compound & symmetry & case & method & remark & result & expt. \\
\hline
fluorite-type AuIn$_{2}$ & - & - & PET-MAD-S 1.6 (machine-learned potential) & - & B$_{0}$ 63 GPa & - \\
MgLi$_{2}$P & No. 62 & - & GGA-PBEsol & - & DOS within ~0.4 eV of E$_{F}$ 0.297 states/eV per atom; highest Γ-point phonon frequency of the simulation cell 429.8 cm-1 & - \\
PdPtGeSi & No. 6 & - & r2SCAN meta-GGA & doubtful: it includes the strain energy of another functional's geometry & formation enthalpy -0.54 eV/atom & - \\
Ti5Al2C3 & R-3m & -1% biaxial strain in the (10-10) plane & GGA-PBEsol & - & calculated bandgap energy 0.00 eV & - \\
Fe2CoPd & P4/mmm & - & PET-OMat-S (machine-learned potential) & without LO-TO splitting & highest phonon wavenumber at q = 0 (without LO–TO splitting) 262 cm-1 & - \\
LaLuAl2O6 & Imm2 & -1% biaxial strain in the (100) plane & GGA-PBEsol & - & calculated direct gap E$_{g}$,dir 4.344 eV & - \\
NbP & No. 109 & - & GGA-PBEsol & - & V/N 15.5 Å³/atom & - \\
Ga$_{4}$B$_{2}$N$_{3}$Sb$_{3}$ & No. 8 & - & r2SCAN meta-GGA & - & theoretical density 5.794 g/cc; mean nearest-neighbor separation 2.007 angstrom; unit cell dimension a 18.27 angstrom; b lattice parameter 3.021 angstrom; lattice parameter c 7.361 angstrom; cell angle beta (conventional cell) 93.04 ° & - \\
InAu$_{3}$O$_{2}$ & No. 51 & - & WC & doubtful: it includes the strain energy of another functional's geometry & formation enthalpy -0.04 eV/atom & - \\
NaMnO$_{2}$ & No. 12 & on the lattice of NaNiO2 & GGA-PBE & without LO-TO splitting & highest phonon wavenumber at q = 0 (without LO–TO splitting) 597 cm-1 & - \\
fcc Pt & - & - & GGA-PBEsol & - & V/N 15.0 Å³/atom & volume = 15.09 Å³/atom (diffraction) \\
Cu$_{3}$TaAs$_{2}$I$_{2}$ & No. 35 & -0.75% biaxial strain in the (010) plane & WC & - & calculated direct gap E$_{g}$,dir 0.752 eV & - \\
ThRh2 & P63/mmc & at 4.5 GPa & r2SCAN meta-GGA & without LO-TO splitting & highest phonon wavenumber at q = 0 (without LO–TO splitting) 157 cm-1 & - \\
In2PAs & I-42d & +0.5% uniaxial strain along [001] & GGA-PBE & - & calculated bandgap energy 0.00 eV & - \\
C & - & 2D slab, +0.8% biaxial strain in its plane & LCBOP (force field) & - & strain energy per atom 4.099 meV atom⁻¹; mean in-plane 2D stress (positive = tensile) 3.060 N/m & - \\
SnMoS$_{4}$ & No. 187 & -2.4% biaxial strain in the (0001) plane & PBEsol0 & - & calculated direct gap E$_{g}$,dir 2.627 eV & - \\
ordered Mg$_{0.5}$Cd$_{0.25}$Hg$_{0.25}$Te & No. 8 & -0.75% biaxial strain in the (001) plane & GGA-PBEsol & - & directionally averaged hole effective mass (harmonic mean) 0.225 m_e; strain energy per atom 0.581 meV atom⁻¹; average in-plane stress (tensile positive) -0.350 GPa & - \\
ordered In$_{0.625}$Ga$_{0.125}$Al$_{0.25}$P$_{0.75}$Sb$_{0.25}$ & No. 6 & - & WC & doubtful: it includes the strain energy of another functional's geometry & formation enthalpy -0.21 eV/atom & - \\
Ni$_{3}$Ag$_{3}$Sn$_{2}$ & No. 25 & - & DFT-LDA & - & DOS within ~0.2 eV of E$_{F}$ 0.626 states/eV per atom & - \\
CaGaGeH & No. 156 & +1% biaxial strain in the (0001) plane & GGA-PBE & doubtful & directionally averaged hole effective mass (harmonic mean) 0.283 m_e & - \\
ordered NbAs$_{0.25}$P$_{0.75}$ & No. 8 & +0.8% biaxial strain in the (100) plane & GGA-PBE & - & unit cell dimension a 11.91 angstrom; b lattice parameter 3.388 angstrom; lattice parameter c 6.843 angstrom; theoretical density 6.775 g/cc; mean nearest-neighbor separation 2.557 angstrom; shortest P–neighbor distance in the first coordination shell 2.542 angstrom & - \\
rock-salt CsCl & - & at 2 GPa & GW (G0W0@PBE) & - & calculated direct gap E$_{g}$,dir 7.747 eV & CsCl (CsCl type, Pm-3m) at ambient pressure: band gap = 8.3 eV (mostly low-temperature values) \\
Ge$_{2}$SnSe$_{2}$Te & No. 44 & - & PET-MAD-S 1.6 (machine-learned potential) & - & V/N 26.5 Å³/atom & - \\
RuPdZn$_{2}$ & No. 25 & - & DFT-LDA & - & V/N 13.4 Å³/atom & - \\
rock-salt SnSe & - & - & rev-vdW-DF2 & doubtful & V/N 27.3 Å³/atom & volume = 27.27 Å³/atom (diffraction) \\
La2PbS4 & I-42d & -2.4% biaxial strain in the (110) plane & PBE0@PBE & doubtful: the k-points may have missed a band edge, or a crossing of bands & calculated bandgap energy 3.72 eV & - \\
AlCl3 & C2/m & +1.5% biaxial strain in the (001) plane & GGA-PBE & - & calculated direct gap E$_{g}$,dir 5.210 eV & - \\
ordered In$_{0.4}$Ga$_{0.4}$Al$_{0.2}$Sb & No. 44 & - & GGA-PBE & doubtful & Hill-averaged shear modulus G$_{H}$ 23.52 GPa; isotropic Young's modulus in the Voigt–Reuss–Hill (VRH) scheme 59.44 GPa; Poisson's ratio ν$_{H}$ in the Hill approximation 0.264; Vickers hardness (empirical model) 3.552 GPa; polycrystalline longitudinal sound velocity 3.779 km s⁻¹; isotropic aggregate V$_{S}$ 2.142 km s⁻¹ & - \\
In2YAlN4 & P3m1 & - & DFT-LDA & - & directionally averaged hole effective mass (harmonic mean) 0.689 m_e & - \\
ordered NiGe$_{0.5}$Si$_{0.5}$ & No. 4 & - & DFT-LDA & - & unit cell dimension a 4.545 angstrom; b lattice parameter 4.493 angstrom; lattice parameter c 4.565 angstrom; theoretical density 7.773 g/cc; mean nearest-neighbor separation 2.345 angstrom; cell angle beta (conventional cell) 91.24 ° & - \\
ordered In$_{0.25}$Ga$_{0.75}$Sb & No. 156 & - & r2SCAN meta-GGA & - & V/N 30.4 Å³/atom & - \\
Al4TeSeS2 & - & sheet & r²SCAN+D3(BJ) & doubtful & electron affinity χ 3.79 eV & - \\